DFT results

With MACE-MPA-0 (machine-learned potential), we obtain for Al substituting for Ga in Co3Ga (P63/mmc) (1 in 6) a substitution energy of -0.5 eV.

With WC, we obtain for tetragonal Al7CuLa2 (P4mm) a density of states within about 0.4 eV of the Fermi level of 0.396 states/eV per atom.

With MACE-MPA-0 (machine-learned potential), we obtain for substitutional Fe on the In site (Fe_{In}) in rhombohedral indium arsenide (InAs) (R-3m) (1-in-16 doping, with +0.8% equibiaxial strain parallel to (111)) a substitution energy of 0.1 eV.

With vdW-DF-cx, we obtain for a sheet of MoSSe (P-3m1) (1 layer) (remark: doubtful: it includes the strain energy of another functional's geometry) an energy of formation of -0.8 eV per atom.

Calculations on K substituting for Cs in vacancy-ordered double perovskite Cs2TeCl6 (Fm-3m) (1 in 8) with HSE06 hybrid DFT yield a calculated widest gap near the Fermi level of 3.633 eV and a calculated gap between filled and empty levels of 3.633 eV. In the lab, undoped Cs2TeCl6 (Fm-3m) shows an optical gap of 3.15 eV (powder, 300 K, UV-vis absorption).

With DFT-LDA, we obtain for tetragonal Al2CoCu (P4/mmm) a density of states within about 0.4 eV of the Fermi level of 0.453 states/eV per atom and a largest spin moment on one atom of 0.001 μB.

Calculations on the (11-20) surface of NbP (P-6m2) (6.6 Å film) with PET-OMAD-S (machine-learned potential) yield a surface energy of 2.4 J/m².

Calculations on the (001) facet of MnP-type platinum silicide (film 11.8 angstroms in thickness) with DFT (PBEsol) yield a surface energy of 1.7 J/m².

With SevenNet-l3i5 (machine-learned potential), we obtain for orthorhombic Ge2O5Zn (Cmcm) an elastic Debye temperature of 501.3 K.

With DFT-LDA, we obtain for the (100) facet of orthorhombic hafnium germanate (HfGeO4) (Cmmm) (film 9.7 angstroms in thickness) an ionization potential of 8.0 eV.

Calculations on trigonal NPW (P3m1) with DFT (PBE) yield an elastic Debye temperature of 541.7 K.

Calculations on a neutral Si monovacancy (V_{Si}) (site 1 of 2) in trigonal GePd6Si2 (P3) (supercell size: 27 atoms, reference: pure elements) with DFT (PBE) yield a defect formation energy of 2.6 eV.

Calculations on monoclinic NbO10Sb3 (Cm) with SevenNet-0 (machine-learned potential) yield an energy of formation of -1.6 eV per atom.

With DFT (PBE), we obtain for the (11-20) surface of Sr2Ag2AsPb (P-6m2) (9.4 Å film) a surface energy of 0.6 J/m².

Calculations on a neutral Ni antisite on the Al site (Ni_{Al}) (site 2 of 2) in triclinic Al4Ni3 (P-1) (35-atom cell, Al-rich growth conditions) with DFT-LDA (remark: doubtful: it includes the strain energy of another functional's geometry) yield a defect formation energy of 2.6 eV.

With GFN1-xTB (tight binding), we obtain for Al3GaAs4 (P-43m) a volume of 22 Å³ per atom.